First-principles data

With HISS, we obtain for a film, in (100) orientation, of KAuBr$_{3}$ (about 11 Å thick, orientation given in the ordered crystal's axes, with chlorine in place of the outermost bromine) an EA of 5.1 eV.

With OFR2, we obtain for the (101) surface of TiNb2Ru3 (P4/mmm) (11.6 Å film) (remark: doubtful: it includes the strain energy of another functional's geometry) an E$_{surf}$ of 2.6 J/m².

Calculations on tetradymite-type Bi2Te2Se (R-3m) with HSE06+D3(BJ) yield a computed widest gap in the density of states around E$_{F}$ of 0.799 eV and a computed HOMO-LUMO gap of 0.799 eV. Measurements on it find a band gap of 0.3 eV (n-type).

With hybrid DFT (HSE06), we obtain for the As$_{\mathrm{Sb}}$ defect in CsNaSb (#139) (1/10 substitution) (remark: doubtful) a computed widest gap in the density of states around E$_{F}$ of 0.434 eV and a computed HOMO-LUMO gap of 0.434 eV.

Calculations on the (10-10) surface of TiNi3Zn2 (P-3m1) (10.6 Å film) with hybrid DFT (HSE06) (remark: doubtful: it includes the strain energy of another functional's geometry) yield an E$_{surf}$ of 2.0 J/m².

With MS0, we obtain for the Pb$_{\mathrm{i}}^{0}$ defect in PtPbAsO$_{6}$ (#149) (27-atom supercell, referenced to the pure elements) (remark: doubtful: it includes the strain energy of another functional's geometry) an E$_{f}$ of 1.2 eV.

With DFT (PBEsol), we obtain for a film, in (0001) orientation, of CaAu$_{3}$Zn$_{3}$ (about 10 Å thick, orientation given in the ordered crystal's axes, with strontium in place of the outermost calcium) an avg. NN distance r$_{NN}$ of 2.604 angstrom, a geometric thickness (center to center of the outermost atoms) of 9.727 angstrom and a minimum distance d$_{min}$ from a substitution site to any atom in the rest of the slab of 2.989 angstrom.

Calculations on Rb2TeSeS4 (P1, no. 1) with DFT (PBEsol) yield a G$_{H}$ of 6.93 GPa, a polycrystalline Young's modulus (Hill) of 18.20 GPa, a highest zone-center phonon frequency of the computed cell of 465.6 cm^-1, a formation energy referenced to the P1 phases of RbSeS$_{2}$ and RbTeS$_{2}$ of -18.46 meV/atom, a polycrystalline Poisson's ratio ν (Hill average) of 0.314 and a polycrystalline longitudinal elastic wave velocity v$_{l}$ of 2.719 km s⁻¹.

Calculations on Hf2TaTe6 (C2/m) with r2SCAN+D3(BJ) yield a DOS within ~0.4 eV of E$_{F}$ of 0.418 states/eV per atom.

Calculations on the Al$_{\mathrm{Si}}^{0}$ defect in Ti$_{3}$Al$_{3}$Si$_{2}$C$_{4}$ (#164) (48-atom supercell) with DFT (r2SCAN) (remark: doubtful: the cells may differ in a second way, such as a distortion that only some of them made, so their differences needn't come from the stated change) yield a maximum host-atom displacement of 0.195 angstrom.

With hybrid DFT (HSE06), we obtain for the Cl$_{\mathrm{S}}$ defect (site 1 of 2) in Zn$_{4}$S$_{2}$SeTe (#6) (-2.4% biaxial strain in the (001) plane ({10-10} of the parent hexagonal lattice), 1 in 8 substituted) a computed widest gap in the density of states around E$_{F}$ of 1.345 eV and a computed HOMO-LUMO gap of 0.000 eV.

Calculations on TeP$_{2}$O$_{6}$F$_{2}$ (#147) with HSE06+BSE yield an exciton binding energy (lowest direct state) of 0.912 eV, a spectral position of the lowest-energy bright exciton of 4.226 eV and a n at 589 nm including e–h interaction of 1.918.

Calculations on the Co$_{\mathrm{Ru}}$ defect (site 1 of 2) in 9R-barium ruthenate (dopant: Co, 11.1%) with DFT (r2SCAN) yield a unit cell dimension a of 5.740 angstrom, a unit cell dimension c of 21.45 angstrom, a mean distance between the dopant and its 6 nearest neighbours of 1.910 angstrom and a lattice volume change on a per-atom basis of -0.883 %.

With PET-MAD-S 1.6 (machine-learned potential), we obtain for TiAlN (#119) a volume per atom of 12 Å3/atom.

With rVV10, we obtain for the Te$_{\mathrm{Se}}^{0}$ defect (next to 2 Hf and 1 Ta) in HfTaSe$_{2}$Te$_{2}$ (#2) (24-atom supercell, referenced to the pure elements) (remark: doubtful: it relaxed to a cell whose proportions differ from the given one's by over 8%) an E$_{f}$ of 0.8 eV.

Calculations on the (100) surface plane of Mg$_{2}$ZnO$_{3}$ (#36) (t$_{film}$ = 9.8 Å) with DFT (r2SCAN) yield an E$_{surf}$ of 1.6 J/m².

Calculations on In$_{2}$B$_{2}$As$_{3}$Sb (#8) with MACE-MPA-0 (machine-learned potential) (remark: doubtful: it relaxed to a cell whose proportions differ from the given one's by over 8%) yield a ΔE$_{f}$ of 0.2 eV atom⁻¹.

Calculations on the (100) surface of SrPdAuSn2 (P4/nmm) (4.7 Å film) with hybrid DFT (HSE06) (remark: doubtful: it includes the strain energy of another functional's geometry) yield an E$_{surf}$ of 0.7 J/m².

With optB86b-vdW, we obtain for Al substituting for Nb in fergusonite LaNbO4 (C2/c) (1 in 4) a computed widest gap in the density of states around E$_{F}$ of 3.445 eV and a computed HOMO-LUMO gap of 0.101 eV. Experimentally, LaNbO4 (C2/c) has an optical gap of 4.35 eV (from a fit that allows for excitons, at an unstated temperature, by diffuse reflectance, on a powder).

Calculations on NiTeO (#129) with rev-vdW-DF2 yield a DOS within ~0.4 eV of E$_{F}$ of 0.774 states/eV per atom.

With DFT (r2SCAN), we obtain for the Rb$_{\mathrm{Fr}}$ defect in FrNa$_{2}$Cu$_{3}$P$_{2}$ (#166) (1/4 substitution) an energy of substitution of -0.1 eV.

Calculations on BaAg$_{2}$Sn$_{2}$ (#139) with MS-B86bl (remark: doubtful: it includes the strain energy of another functional's geometry) yield a ΔE$_{f}$ of -0.5 eV atom⁻¹.

With WC, we obtain for Hg substituting for Zn in ZnCd3Se4 (P-43m) (1 in 4) (remark: doubtful: it includes the strain energy of another functional's geometry) an energy of substitution of 0.9 eV.

With DFT (PBEsol), we obtain for ZrCrGe (#189) an elastic tensor component C$_{13}$ of 110.7 GPa, an elastic tensor component C$_{33}$ of 187.0 GPa, an elastic tensor component C$_{44}$ of 117.8 GPa, a maximum local spin moment of 1.786 Bohr magnetons, a polycrystalline Poisson's ratio ν (Hill average) of 0.252 and a polycrystalline longitudinal elastic wave velocity v$_{l}$ of 5.998 km s⁻¹.

Calculations on the N$_{\mathrm{i}}^{0}$ defect in HfPd$_{9}$Bi$_{2}$ (#123) (24-atom supercell, referenced to the pure elements) with rMS-RPBEl (remark: doubtful: it includes the strain energy of another functional's geometry) yield an E$_{f}$ of 1.7 eV.

Calculations on CsK$_{2}$AsO$_{4}$ (#121) with r2SCAN+D3(BJ) yield a volume per atom of 20 Å3/atom.

Calculations on the (010) surface plane of VTaO$_{4}$ (#14) (t$_{film}$ = 9.4 Å) with hybrid DFT (HSE06) yield a maximum local spin moment of 1.664 Bohr magnetons.

Calculations on the (11$\bar{2}$0) surface plane of ordered Sn$_{0.25}$Ge$_{0.75}$ (#160) (4.2 Å slab, dangling bonds saturated with H) with DFT (r2SCAN) yield a nucleus-to-nucleus film thickness excluding hydrogen atoms of 2.157 angstrom and a smallest separation between two non-hydrogen atoms of 2.431 angstrom.

Calculations on HfZrCSb (P-3m1) with MACE-MPA-0 (machine-learned potential) (remark: without LO-TO splitting) yield a highest-frequency Γ mode without LO–TO splitting of 455 cm^-1.

With DFT (PBEsol), we obtain for a film, in (11$\bar{2}$0) orientation, of RbScS$_{2}$ (≈10-Å-thick layer) an EA of 2.6 eV.

Calculations on the (0001) surface of Tb2O3 (P-3m1) (5.8 Å film) with PBEsol+SOC yield a DOS within ~0.2 eV of E$_{F}$ of 2.724 states/eV per atom, a maximum local spin moment of 5.738 Bohr magnetons and a highest atom-resolved orbital moment m$_{L}$ in absolute value of 1.577 Bohr magnetons.

Calculations on Zr$_{6}$CoAs$_{2}$ (#157) with r2SCAN-L yield a DOS within ~0.4 eV of E$_{F}$ of 0.860 states/eV per atom.